First-principles data

When CoMoSi4 (space group Cmmm, No. 65) is calculated with WC, the magnetization M is 0.14 μB/atom.

We ran SevenNet-l3i5 (machine-learned potential) on VWC2 (space group P-6m2) and found that its wavenumber of the lowest-lying optical phonon at the Brillouin zone centre (negative if imaginary) is 100.5 cm-1.

When Mg2Se3Sn2Te3 (space group Cm, No. 8) is calculated with PBEsol, the formation enthalpy is -0.48 eV atom⁻¹.

We ran PBEsol on AlGaIn2O6 (space group P-6m2, No. 187) and found that its m_e* is 0.23 mₑ.

We ran r²SCAN+SOC on Y3ScRh4 (space group Im-3m) and found that its D(E) averaged from about 0.2 eV below to about 0.2 eV above E_F is 0.425 states/eV per atom.

We ran PW91 on AlAs2Ga (space group P3m1, No. 156) (P3m1 ordered phase, 17% dissimilar pairs) (remark: doubtful: it includes the strain energy of another functional's geometry) and found that its energy difference ΔE with respect to the P3m1 arrangement having 33% dissimilar-atom pairs is -0.890 meV/atom.

When HfO6PbSnSr (space group Pmmm, No. 47) is calculated with vdW-DF-cx (remark: doubtful), the hole effective mass (harmonic mean over directions) is 1.605 mₑ.

When cubic BiK3 is calculated with HSE06, the calculated E_g^dir is 0.739 eV.

We ran HSE06 on Bi2SnTe4 (space group Cccm, No. 66) (remark: doubtful: it includes the strain energy of another functional's geometry) and found that its ΔE vs. I-4m2 order is -5.339 meV/atom.

We ran r2SCAN on CdPbSSe (space group Pmm2, No. 25) and found that its formation enthalpy is -0.58 eV atom⁻¹.

We ran PBEsol on HfNbO6Pb2 (space group P4/mmm, No. 123) (+0.75% isotropic strain within the (100) plane) and found that its lattice constant c is 8.207 Å, its crystallographic density D_x is 9.500 g/cm^3, its avg. NN distance r_NN is 2.199 Å, its shortest center-to-vertex distance in the Hf coordination polyhedron is 2.028 Å, its longest Hf–X distance (X = first-shell neighbor) is 2.090 Å and its strain perpendicular to the (100) plane is -0.449 %.

When As2Ni2Sr (space group I4/mmm, No. 139) (+3% isotropic strain within the (001) plane) is calculated with LDA, the D(E) averaged from about 0.2 eV below to about 0.2 eV above E_F is 0.549 states/eV per atom.

We ran PBEsol on SrCa2F6 (space group P-3m1) (-3.6% biaxial strain in the (0001) plane) and found that its calculated E_g^dir is 7.395 eV.

When B32 CdLi is calculated with PBEsol, the elastic stiffness constant C44 is 36.53 GPa, the melting point is 753.1 K and the Poisson's ratio (Voigt–Reuss–Hill average) is 0.311. Experiment gives it a melting point of 822 K.

When Zintl phase InNa is calculated with LDA, the D(E) averaged from about 0.2 eV below to about 0.2 eV above E_F is 0.210 states/eV per atom and the average Fermi velocity is 7.398 10⁵ m/s.

We ran PBEsol on Al2Cu (space group P-3m1, No. 164) ((0001) biaxial strain, ε_∥ = +2%, ε_⊥ = 0) (remark: without LO-TO splitting) and found that its maximum zone-center phonon frequency (no LO-TO splitting) is 328 cm-1.

When NbAs (space group I41md) is calculated with PBEsol (remark: without LO-TO splitting), the maximum zone-center phonon frequency (no LO-TO splitting) is 268 cm-1. In the lab, NbAs (I41md) shows a highest zone-centre phonon of 275 cm⁻¹ (body-centred tetragonal, non-centrosymmetric (C4v), single crystal, 300 K, Raman spectroscopy).

We ran PBE on MgO2Pd (space group Pmna, No. 53) and found that its crystallographic density D_x is 5.451 g/cm^3, its avg. NN distance r_NN is 2.026 Å, its a is 5.403 Å, its unit cell dimension b is 4.180 Å, its lattice constant c is 4.390 Å and its Mg-site bond length averaged over the 4 nearest neighbours is 2.022 Å.

When GeSiO4 (space group P63mc) is calculated with PBEsol, the volume per atom is 19.3 Å³/atom.

When CdHg2SeTe2 (space group P3m1, No. 156) is calculated with PET-OMAD-S+D3(BJ) (machine-learned potential) (remark: without LO-TO splitting), the maximum zone-center phonon frequency (no LO-TO splitting) is 168 cm-1.

We ran PBE on InN (space group Fm-3m, No. 225) (constrained to the PrN lattice) and found that its avg. NN distance r_NN is 2.535 Å and its In-site bond length averaged over the 6 nearest neighbours is 2.535 Å.

When Ga2NSb (space group P-4m2) is calculated with PBEsol, the crystallographic density D_x is 6.107 g/cm^3, the avg. NN distance r_NN is 2.190 Å, the a is 3.623 Å, the lattice constant c is 5.699 Å and the N-site bond length averaged over the 4 nearest neighbours is 2.044 Å.

We ran LDA on cubic O2Zr and found that its volume per atom is 10.6 Å³/atom. In the lab, it shows a volume of 11.34 Å³/atom (diffraction).

We ran r2SCAN on CuO (space group P42/mmc, No. 131) and found that its volume per atom is 10.7 Å³/atom. In experiments on CuO (C2/c), the volume is 9.85 Å³/atom (diffraction).

We ran PBEsol on CP2Sr2Y2 (space group P-6m2, No. 187) (uniaxial strain ∥ [1-100]: +3%, transverse dimensions constant) and found that its calculated band-gap energy is 0.00 eV.

We ran PBEsol on AlCGaO (space group P3m1, No. 156) (at 10 GPa) and found that its a is 3.235 Å, its lattice constant c is 4.966 Å, its crystallographic density D_x is 4.600 g/cm^3, its avg. NN distance r_NN is 1.884 Å, its shortest center-to-vertex distance in the Al coordination polyhedron is 1.895 Å and its longest Al–X distance (X = first-shell neighbor) is 1.918 Å.

When Sc3AlN4 (space group C2/m) is calculated with PET-OMAD-S+D3(BJ) (machine-learned potential), the volume per atom is 10.2 Å³/atom.

When a 2D sheet of LaLuTe6 is calculated with r2SCAN (remark: doubtful), the D(E) averaged from about 0.2 eV below to about 0.2 eV above E_F is 0.209 states/eV per atom.

When AuCl6CuRe (space group R3, No. 146) is calculated with PW91, the largest on-site spin moment is 1.992 Bohr magnetons.

We ran r2SCAN on Y3InGa2N6 (space group P3m1) and found that its m_e* is 0.21 mₑ.

We ran SevenNet-0 (machine-learned potential) on Pt2GeSi (space group P21/m) (-1.5% biaxial strain in the (010) plane) and found that its volume per atom is 16.2 Å³/atom.

We ran PBE on BaO6SnZr2 (space group P4/mmm, No. 123) (at 4 GPa) and found that its volume per atom is 14.6 Å³/atom.